First-principles data

Compound  Symmetry  Functional  V/N [A^3/atom]  measured
Cs3SbF8  P63mc  r2SCAN  20.1  -
C6H6O6U  Pnnm  r2SCAN+rVV10  11.2  volume 12.02 Å³/atom (300 K, diffraction)
CeAu4Zn2  I4/mmm  r2SCAN  18.7  -
K5H4Br  R-3m  r2SCAN+rVV10  24.9  -
Ba3As  R-3m  r2SCAN+rVV10  56.1  -
LiAmTi2O6  Pmc21  r2SCAN  11.1  -
Ni3ZnGa3  Ia-3d  r2SCAN  13.0  volume 13.33 Å³/atom (diffraction)
As5Te7I  Cm  r2SCAN+rVV10  30.4  -